Simulation summary

Calculations on Mg3ZnO4 in Cmmm with evGW@r2SCAN yield a theoretical band-gap energy of 6.94 eV.
Calculations on CuAl2-type Ta2Ni in I4/mcm (-3% biaxial strain in the (001) plane) with HSE06 yield a theoretical band-gap energy of 0.00 eV. In experiments on unstrained Ta2Ni (C16, I4/mcm), the band gap is 0 eV (a metal, no gap).
Calculations on KSbO2 in C2/c with B3PW91 yield a theoretical band-gap energy of 3.37 eV.
With HSE06, we obtain for MgZrRh in P4/nmm, no. 129 a theoretical band-gap energy of 0.00 eV.
With HSE06, we obtain for Ni3PdIn8 in Pm-3m, no. 221 a theoretical band-gap energy of 0.00 eV.
Calculations on wurtz-stannite Cu2CdSiSe4 (under +6.75% shear between [100] and [001]) with SCAN0 yield a theoretical band-gap energy of 2.38 eV.
With SOGGA11-X, we obtain for HgZnTe2 in P-4m2, no. 115 (biaxially strained by -1.5% in the (001) plane) a theoretical band-gap energy of 2.52 eV.
With vdW-DF2, we obtain for SrSnS2 in R-3m, no. 166 a theoretical band-gap energy of 1.45 eV.
Calculations on Sn2CuO2Cl2 in C2/m, no. 12 with HSE06 yield a theoretical band-gap energy of 1.36 eV.
With MS1, we obtain for SbF3 in Ama2, no. 40 (at p = 1.5 GPa) a theoretical band-gap energy of 4.68 eV. Experiment gives SbF3 (Ama2) at ambient pressure an optical gap of 4.3 eV (UV-vis-NIR absorption edge).
Calculations on AgGa4AlTe8 in P-42m, no. 111 with HSE06 yield a theoretical band-gap energy of 0.96 eV.
Calculations on Cd3Zn2S4Se in R3m (-1.5% uniaxial strain along [11-20]) with HSE06 yield a theoretical band-gap energy of 1.67 eV.
With PBEsol, we obtain for KMg4As3 in R-3m, no. 166 a theoretical band-gap energy of 0.75 eV.
With HSE06, we obtain for RbMg4Sb3 in P4/mmm (at 4 GPa) a theoretical band-gap energy of 0.97 eV.
Calculations on BiNbO4 in I4_1/amd, no. 141 with DD-PBE0 yield a theoretical band-gap energy of 4.21 eV. In the lab, BiNbO4 (phase not stated) shows a band gap of 3.5 eV.
With HSE06, we obtain for Ta2Ga in I4/mmm, no. 139 a theoretical band-gap energy of 0.00 eV.
Calculations on Mg2ScAl in P4/mmm, no. 123 with HSE06 yield a theoretical band-gap energy of 0.00 eV.
Calculations on NbNi3 in Pmmn (-2% uniaxial strain along [010]) with PBEsol yield a theoretical band-gap energy of 0.00 eV.
Calculations on Ta2MoSe4Te2 in P3m1, no. 156 (uniaxially strained by -3.6% along [11-20], zero transverse strain) with HSE06 yield a theoretical band-gap energy of 0.00 eV.
Calculations on K2ThCu2S4 in C2/m, no. 12 (at p = 6 GPa) with HISS yield a theoretical band-gap energy of 2.12 eV. When K2ThCu2S4 (C2/m) at ambient pressure is measured, the band gap is 2.17 eV (optical measurement).
Calculations on FeSeS in Pmn2_1, no. 31 (under +2.25% shear between [010] and [001]) with RS-DDH yield a theoretical band-gap energy of 1.19 eV.
With TASK, we obtain for Ga3AlSb3As in Pm, no. 6 a theoretical band-gap energy of 0.33 eV.
Calculations on KLiCdS2 in P2/c, no. 13 with PBEsol yield a theoretical band-gap energy of 2.02 eV.
With r2SCANh, we obtain for MgGa2S3Se in P1, no. 1 (lattice parameters set to CdGa2S3Se values) a theoretical band-gap energy of 3.60 eV.